Computed values

- tetragonal WRu4Al3 (P4/mmm): SCAN atomic volume 13.5 Å^3/atom
- tetragonal In2Ga2SbAs3 (P4mm): DFT-HSE06 atomic volume 22.6 Å^3/atom
- tetragonal LuTi2Ga4 (I4/mmm), uniaxially strained by +2.4% along [001]: DFT-PBEsol atomic volume 17.0 Å^3/atom
- Ga4AlAs3Sb2 (R3m), -1.2% biaxial strain in the (10-10) plane: DFT-HSE06 atomic volume 24.8 Å^3/atom
- monoclinic Ti4Co7Ni (P2/m), external pressure of 20 GPa: optB88-vdW atomic volume 11.2 Å^3/atom
- monoclinic TiO2 (C2/m): SevenNet-l3i5 (machine-learned potential) atomic volume 12.1 Å^3/atom [experiment: TiO2 (P42/mnm): volume 10.41 Å³/atom (diffraction)]
- monoclinic PbSi3C3Sn (Pm), under biaxial strain of +1% in the (001) plane: DFT-PBEsol atomic volume 15.9 Å^3/atom
- rhombohedral LaAuO2 (R-3m), under biaxial strain of +1.5% in the (0001) plane: MACE-MPA-0 (machine-learned potential) atomic volume 20.0 Å^3/atom
- rhombohedral BiAlO3 (R3c), under biaxial strain of +2.4% in the (11-20) plane: TM atomic volume 11.4 Å^3/atom
- rhombohedral Zr3CN (R-3): DFT-r2SCAN atomic volume 15.0 Å^3/atom
- monoclinic ScAlB2N4 (Pm): DFT-r2SCAN atomic volume 8.9 Å^3/atom
- orthorhombic Ba2Te2SeS3 (Fmm2): DFT-HSE06 atomic volume 29.2 Å^3/atom
- orthorhombic TiSi3C4 (Pmm2): GFN1-xTB (tight binding) atomic volume 11.3 Å^3/atom
- Be3CdTe4 (Cm): DFT (LDA) atomic volume 24.1 Å^3/atom
- Cu3MoN4 (Pmn21): DFT-r2SCAN atomic volume 11.2 Å^3/atom
- Na3As-type Na3Sb: DFT (LDA) atomic volume 27.2 Å^3/atom [experiment: volume 29.48 Å³/atom (diffraction)]
- trigonal Ca3HgZn2Te6 (P3m1): DFT (LDA) atomic volume 34.7 Å^3/atom
- ZnGa2SiAs4 (I-42m), -2% biaxial strain in the (100) plane: PET-OMAD-S (machine-learned potential) atomic volume 21.6 Å^3/atom
- monoclinic TaOsRh2 (C2/m): DFT-r2SCAN atomic volume 14.6 Å^3/atom
- VNi (Pm-3m): DFT-HSE06 (remark: doubtful) atomic volume 12.6 Å^3/atom
- tetragonal LaNi2P2 (I4/mmm): PET-OMat-S (machine-learned potential) atomic volume 15.6 Å^3/atom [experiment: volume 15.47 Å³/atom (diffraction)]
- hexagonal Sc2ZrAl6 (P6/mmm): DFT-r2SCAN atomic volume 18.1 Å^3/atom
- rhombohedral TeSeO6 (R-3), SL with (m, n) = (1, 1): r2SCAN+rVV10 atomic volume 10.3 Å^3/atom
- tetragonal VRu2Si (P4/mmm): DFT-r2SCAN atomic volume 12.8 Å^3/atom